Calculated properties

VCaO<sub>2</sub> (No. 12) | r²SCAN+U | theoretical density 4.36 g/cc | ΔE vs. competing phases 50 meV per atom
ZrMgLi (No. 129) | r²SCAN | hyperbolic bandwidth 0.00 eV | chroma 8 | L* colour parameter 83.2 | CIELAB a* 1 | b* (yellowness/blueness) 8 | smallest eigenvalue of the plasma frequency tensor 2.73 eV
NaAsS2 (P21/c) | HSE | calculated smallest direct gap 2.14 eV [experiment: band gap = 2.23 eV]
Pt2SnBi (P-6m2) | r²SCAN | atomic volume 21.6 A^3/atom
PZT 50/50(001) (No. 107) | r²SCAN | surface energy σ 0.75 J/m²
TcRe<sub>2</sub> (No. 166) | r²SCAN | theoretical density 17.89 g/cc | ΔE vs. competing phases 15 meV per atom | cohesive energy (E<sub>coh</sub>) 7.10 eV/atom | DOS at the Fermi level 0.93 per eV per atom
In<sub>7</sub>Cs<sub>2</sub>Sb (No. 115) | r²SCAN+rVV10 | incompressibility 31 GPa
Lu2CdSe4 (Fd-3m) | r²SCAN | ΔE<sub>f</sub> -1.72 eV/atom
In2Se3 (Cc) | r²SCAN+rVV10 | incompressibility 28 GPa [experiment: In2Se3 (beta' (monoclinic, layered), C2/m): bulk modulus = 41.7 GPa (powder, synchrotron XRD in diamond anvil cell)]
Zn5Al2S8 (I-4m2) | r²SCAN+rVV10 | atomic volume 19.8 A^3/atom
CdGeO3 ilmenite (R-3) | DD-r²SCANH with spin-orbit coupling | calculated E<sub>gap</sub> 4.39 eV
In<sub>2</sub>CdCu<sub>2</sub>Se<sub>5</sub> (No. 20), temperature: 300 | HSE | maximum directional lattice thermal conductivity κ<sub>lat</sub> at T = 300 K (BTE with HSE06 force constants) 5.47 W/(m K) | HSE06-BTE average κ<sub>lat</sub> at 300 K with no isotope scattering 5.14 W/(m K) | proportion of heat-carrying phonon scattering due to 4-phonon interactions at 300 K (Peierls-Boltzmann equation, HSE06 hybrid functional) 21.2 % | phonon mean free path at which the normalized cumulative κ<sub>L</sub> reaches 0.5 (BTE with HSE06, T = 300 K) 234.6 nm | BTE-calculated a-axis lattice thermal conductivity κ<sub>L</sub> at T = 300 K at the HSE06 level 5.47 W/(m K) | lattice thermal conductivity along the b axis at 300 K from the Boltzmann transport equation with HSE06 4.67 W/(m K)